Compound, Symmetry, Case, Theory, Remark, Result, lab value
Sc3Zn8Al, #160, -, HSE06, -, density of states within about 0.4 eV of the Fermi energy 0.486 states/eV per atom, -
Y4Ir3Au, #123, -, r²SCAN, -, density of states within about 0.4 eV of the Fermi energy 0.434 states/eV per atom, -
Sr3CaO12, C2, -, r²SCAN, -, mean atomic volume 13.8 Å³ per atom, -
delafossite YCuO2, R-3m, "Rh substituting for Cu, 25% Rh", PBEsol, doubtful, computed largest energy gap near the Fermi level 1.552 eV, undoped YCuO2 (phase not stated): optical gap 3.5 eV
Ba2CuO3, #71, "Y substituting for Ba, 1 in 10", r²SCAN, "doubtful: a missing or small moment may come from starting with too little spin, or none", substitution energy -2.01 eV, -
tungsten tetraboride (WB4), #194, "(10-10) surface plane, 10.2 Å film", HSE06, -, computed bandgap 0.00 eV, -
TiCu6Al6, #12, "neutral C in an interstitial position, 26-atom cell", vdW-DF-cx, -, density of states within about 0.4 eV of the Fermi energy 0.309 states/eV per atom, -
VTaO4, #109, "neutral vacant Ta site, 36-atom cell", LC-ωPBE, doubtful, computed largest energy gap near the Fermi level 7.585 eV, -
ThMn12, I4/mmm, "Mo substituting for Mn (14-fold site), 1 in 24", PBEsol, "doubtful: the cells may be in different spin or electronic states, so their differences needn't come from the stated change", average distance from the impurity site to its closest neighbour 2.328 Å; ΔV_atom/V_atom 1.813 %, -
Ca4In2Ga2PN3, #107, -, MGGAC, doubtful, density of states within about 0.4 eV of the Fermi energy 0.148 states/eV per atom, -
CaCuO2, Cmmm, "neutral Ca vacancy, 32-atom cell", PBEsol, -, density of states within about 0.4 eV of the Fermi energy 0.628 states/eV per atom, -
MgY2O4, Imma, "neutral Mg-on-Y antisite (6-fold site), 28-atom cell", r²SCAN, -, computed largest energy gap near the Fermi level 4.179 eV; computed E_LUMO − E_HOMO 0.000 eV, -
TiNbCAs, #187, "Si substituting for As (next to 6 Ti), 1 in 8", PBEsol, -, substitution energy 0.99 eV, -
YAu2Al3, #191, "Sn substituting for Al, 1 in 18", WC, -, density of states within about 0.4 eV of the Fermi energy 0.307 states/eV per atom, -
Pd3TlH, Pm-3m, "Hg substituting for Tl, 1 in 7", r²SCAN, -, substitution energy 0.33 eV, -
NaCd2InS4(100) slab, #121, 15.1 Å film, HSE06, -, electron affinity 4.32 eV, -
Sr2PtNiO6, R-3, -, r²SCAN, -, unit-cell parameter a 5.579 Å; c lattice constant 13.10 Å, -
CsRb2MgBr5, Immm, "(100) surface, 7.9 Å film", EV93, -, electron affinity 2.05 eV, -
Zr11ScNb2Rh10, #8, -, HSEsol, -, density of states within about 0.4 eV of the Fermi energy 0.530 states/eV per atom, -
Ti2RuB2, #127, "neutral Ru-on-Ti antisite, 30-atom cell, from the pure elements", r²SCAN+SOC, -, defect formation enthalpy ΔHf 2.41 eV, -
AgCd2GaS4, I-42m, -, HSE06, -, computed bandgap 2.09 eV, "AgCd2GaS4 (Pmn21): band gap 2.28 eV (single crystal, 297 K, optical absorption edge)"
shandite-type Pd3Pb2Se2, -, "Sn substituting for Pb (6-fold site), 1 in 8", r²SCAN, -, unit-cell parameter a 6.022 Å; c lattice constant 14.49 Å; average bond length at the dopant site (6 nearest neighbors) 2.842 Å; ΔV_atom/V_atom -0.461 %, -
HfRhPdSn, #216, "neutral vacant Sn site, 32-atom cell", PBEsol+DMFT, -, long-time d-shell moment in the paramagnet (maximum over sites) 0.069 μ_B; largest unscreened (instantaneous) d-shell local moment 1.181 μ_B, -
CrMoF6, R-3, "neutral Mo vacancy, 32-atom cell", r²SCAN+rVV10, -, net spin magnetisation per cell 18 μ_B; largest atomic spin magnetic moment 2.604 μ_B, -